Computed values

ZrTa2Ge2Si4 (space group C2) by MACE-MPA-0 (machine-learned potential) -> lowest Γ-point phonon frequency excluding acoustic modes (imaginary reported as negative) 109.6 1/cm
TaNbO5 (space group P21/m), under 16 GPa pressure by PBEsol -> average volume per atom 13 Å^3/atom
4H-zinc sulfide, +0.8% isotropic strain within the (10-10) plane by PET-OMat-S+D3(BJ) (machine-learned potential) -> average volume per atom 20 Å^3/atom; vs measured: unstrained ZnS (4-layer polytype, P63mc): volume 19.81 Å³/atom (diffraction)
Hf2SnO6 (space group P-3m1) by PBEsol -> hole effective mass m_h* harmonically averaged over directions 0.979 m0
HfSiC2 (space group P-4m2) by PBE -> average volume per atom 13 Å^3/atom
Cu3Au-type Pt3Sn, under 8 GPa pressure by PBEsol -> average volume per atom 16 Å^3/atom; vs measured: Pt3Sn (Pm-3m) at ambient pressure: volume 16.00 Å³/atom (diffraction)
NaLiHg2Te2 (space group P-3m1) by LDA -> DOS near E_F (about ±0.2 eV) 0.419 states/eV per atom
palladium by PBE -> C44 69.38 GPa; vs measured: C44 71.7 GPa (fcc, 298 K)
TiPt7Si5Ge3 (space group Pm), +2.25% strain applied along the [100] axis by LAK -> DOS near E_F (about ±0.4 eV) 0.371 states/eV per atom
InGaTe2, sheet by SevenNet-0 (machine-learned potential) -> average in-plane Young's modulus Y_2D 34.68 N/m
BaTaO3 (space group Pm-3m) by SevenNet-l3i5 (machine-learned potential) -> G_H 77.75 GPa, isotropic Young's modulus in the Voigt–Reuss–Hill (VRH) scheme 204.3 GPa, C11 338.5 GPa, C12 105.2 GPa, C44 58.94 GPa, Poisson's ratio (Hill) 0.314
SnS2, sheet by LDA -> m_e* 0.36 m0
PtNiSi (space group I-4m2) by r2SCAN -> average volume per atom 14 Å^3/atom
Co3As4O6F6 (space group I-43m) by PBE+U -> average volume per atom 14 Å^3/atom
SiO2 (space group P6422), -2.4% biaxial strain in the (0001) plane by non-SCC DFTB (tight binding) -> strain energy 6.441 meV/atom, direction-averaged in-plane stress σ_ip (positive for tension) -3.286 GPa
Ta2Ti2CN3 (space group Pmm2) by LDA -> DOS near E_F (about ±0.2 eV) 0.399 states/eV per atom
nickel phosphorus trisulfide (space group C2/m), +1% isotropic strain within the (001) plane by PBE+D3(BJ) -> unit cell dimension a 5.806 angstrom, unit-cell parameter b 10.06 angstrom, c-axis length 6.427 angstrom, mass density 3.445 g/cm³, mean NN distance 2.120 angstrom, minimum distance from Ni to its nearest neighbors 2.417 angstrom; vs measured: NiPS3 (monoclinic layered, C2/m): a = 5.811, b = 10.089, c = 6.628 Å (on the paper's own axes)
rock-salt zinc telluride by PBEsol -> DOS near E_F (about ±0.2 eV) 0.493 states/eV per atom, Fermi-surface average of v_F 6.815 10⁵ m/s
hcp Rh (space group P63/mmc), +0.8% uniaxial strain along [11-20] by PET-OMat-S (machine-learned potential) -> average volume per atom 14 Å^3/atom; vs measured: unstrained Rh (Fm-3m): volume 13.75 Å³/atom (diffraction)
PtSSe (space group P3m1), -2% strain applied along the [1-100] axis by optB88-vdW -> DOS near E_F (about ±0.4 eV) 0.203 states/eV per atom
Ta3W3N4 (space group P4mm), +2.25% strain along the [001] axis, no transverse cell relaxation by WC -> DOS near E_F (about ±0.2 eV) 0.270 states/eV per atom
Cd2InGa3O8 (space group R-3m) by MACE-MPA-0 (machine-learned potential) -> lowest Γ-point phonon frequency excluding acoustic modes (imaginary reported as negative) 101.4 1/cm
WMoTeSe3 (space group P1), +2% uniaxial strain along [001] by optB88-vdW -> hole effective mass m_h* harmonically averaged over directions 0.997 m0
ZrTi3S8 (space group P-4m2) by GFN1-xTB (tight binding) (remark: doubtful: it relaxed to a cell whose proportions differ from the given one's by over 8%; without LO-TO splitting) -> highest-frequency Γ mode without LO–TO splitting 474 1/cm
SnGe4 (space group I-4m2), +2.25% [100]/[001] shear strain by SCAN -> DOS near E_F (about ±0.2 eV) 0.053 states/eV per atom
manganese silicon nitride (space group Pna21) by mBJ -> hole effective mass m_h* harmonically averaged over directions 1.545 m0, highest spin magnetic moment among all atomic sites 4.120 μ_B
tetragonal zirconia by GW (G0W0 from LDA) -> calculated minimum direct band gap 5.872 eV; vs measured: ZrO2 (tetragonal, P42/nmc): smallest direct gap 5.87 eV (film, nanostructure, 5 nm layers in Al2O3 nanolaminate, Al2O3 absorption subtracted, optical transmission and reflection)
In2Ga6Te3Se5 (space group P3m1), +2.4% shear strain between [1-100] and [0001] by HSE06@PBE -> calculated E_g 1.1 eV
W3Mo5 (space group C2), -1.2% isotropic strain within the (001) plane by PBEsol -> calculated E_g 0.0 eV
NaLiLa2Hf4O12 (space group P1) by PBEsol -> average volume per atom 13 Å^3/atom
Pb2SnNbO6 (space group P4/mmm) by PBE -> average volume per atom 14 Å^3/atom
GaAlO3 (space group Cm), -2.4% isotropic strain within the (100) plane by LAK -> m_e* 0.35 m0